r²SCAN+rVV10 run on Bi2CuO4Br (P4/mbm) finished: average volume per atom = 16.1 Å³ per atom
PBE+U run on VReCl6 (Pnnm) finished: average volume per atom = 32.1 Å³ per atom
r²SCAN run on H1 Zr2 (P-3m1) finished: average volume per atom = 16.6 Å³ per atom
r²SCAN run on Nb2 O3 Ti1 (P4/mmm) finished: average volume per atom = 12.1 Å³ per atom
r²SCAN+U run on Co1 Cu1 Fe1 O4 (Imma) finished: average volume per atom = 10.4 Å³ per atom
r²SCAN+rVV10 run on antiperovskite Mn3NiN finished: average volume per atom = 11.5 Å³ per atom [observed: volume 11.74 Å³/atom (diffraction)]
r²SCAN+D4 run on Cl1 O2 (P-1) finished: average volume per atom = 15.7 Å³ per atom
PBE run on KAsSe2 (Cc) finished: average volume per atom = 34.3 Å³ per atom [observed: KAsSe2 (P1): volume 30.79 Å³/atom (diffraction)]
HSEsol run on Bi1 Ca1 Cs1 (Pnma) finished: average volume per atom = 40.5 Å³ per atom
r²SCAN run on Ge1 Na1 Zn1 (P6_3/mmc) finished: average volume per atom = 19.4 Å³ per atom
r²SCAN run on BeCO3 (P4122) finished: average volume per atom = 10.1 Å³ per atom
r²SCAN+U run on I3 Rb1 V1 (P6_3/mmc) finished: average volume per atom = 39.2 Å³ per atom [observed: I3 Rb1 V1 (P63cm): volume 37.76 Å³/atom (diffraction)]
HSEsol run on Cs2HfF6 (P-3m1) finished: average volume per atom = 19.2 Å³ per atom [observed: volume 19.65 Å³/atom (diffraction)]
r²SCAN+U+rVV10 run on KNiFeCl6 (P21/m) finished: average volume per atom = 22.7 Å³ per atom
r²SCAN run on Pd1 Sn2 (Cmce) finished: average volume per atom = 21.8 Å³ per atom [observed: Pd1 Sn2 (I41/acd): volume 21.37 Å³/atom (diffraction)]
HSEsol run on Au1 K1 S2 (C2/c) finished: average volume per atom = 27.6 Å³ per atom
PBE run on Ag1 As1 Li2 (F-43m) finished: average volume per atom = 15.9 Å³ per atom
r²SCAN+U run on RbInCrF4 (Cm) finished: average volume per atom = 20.1 Å³ per atom
r²SCAN run on Pt2 S4 Zr1 (I4_1/a) finished: average volume per atom = 18.1 Å³ per atom
r²SCAN run on O4 Pu1 Si1 (I4_1/amd) finished: average volume per atom = 12.6 Å³ per atom
r²SCAN run on YFeCoSi2 (P4/nmm) finished: average volume per atom = 15.0 Å³ per atom
r²SCAN run on AgSc3Ru2Te3 (Imm2) finished: average volume per atom = 21.4 Å³ per atom
r²SCAN run on Cu4 Rb1 Se3 (P4/mmm) finished: average volume per atom = 20.1 Å³ per atom
r²SCAN+rVV10 run on Cs5 Cu1 N2 (Cmcm) finished: average volume per atom = 44.7 Å³ per atom